kagome-staircase nickel orthovanadate, temperature: 300 by r²SCAN+U+rVV10 → relative weight of four-phonon processes in the scattering of heat-conducting phonons at 300 K (r2SCAN+U Boltzmann transport) 3.0 %, MFP above which phonons contribute half of κL at 300 K from the Boltzmann transport equation with r²SCAN+U 89.4 nm
Cu₂ZnGeTeSe₃ (Cm) by r²SCAN → incompressibility 64 GPa
cadmium tin diphosphide chalcopyrite by HSEsol, of the electrons alone, at long wavelengths → optical birefringence 0.036, optical refractive index 3.133 [observed: refractive index = 3.1 (chalcopyrite, at 1600 nm)]
BaHo₂NiO₅ (015) (Immm) by r²SCAN+U → specific surface energy 1.1 J/m2
antifluorite dipotassium telluride by r²SCAN+rVV10 → atomic volume 45 Å3/atom [observed: volume = 45.15 Å³/atom (diffraction)]
Hf₅Al₂C₃ (R-3m) by r²SCAN, for the best-conducting or the mean polarisation (remark: above a zero of ε1 at 1.65 eV that is too damped to count) → first plasmon energy Ep (best-conducting or mean polarisation) 17.90 eV
CuMg₂InSe₄ (Cm), temperature: 300 by HSE → BTE-predicted c-direction phonon thermal conductivity κph at 300 K in HSE06 2.38 W m⁻¹ K⁻¹
HfZrC (Imma) by r²SCAN → ρ_calc 9.21 g/cm³, formation energy ΔEcp relative to the most competing phases 12 meV atom⁻¹, E_coh per atom 7.33 eV atom⁻¹, density of states at the Fermi level 0.31 per eV per atom
Na₂Zn₃F₈ (C2/m) by r²SCAN → atomic volume 13 Å3/atom
sillenite bismuth silicon oxide by r²SCAN+rVV10 → atomic volume 15 Å3/atom [observed: volume = 15.63 Å³/atom (diffraction)]
GdFeO3-type YVO₃ (201) by r²SCAN (remark: may be polar) → specific surface energy 1.6 J/m2
Be2Ge2AsP3 (C2) by phonons at Γ and the response to a field (r²SCAN) → static dielectric constant used in AMSET 11.1, effective polar optical phonon energy ħω_po 43 meV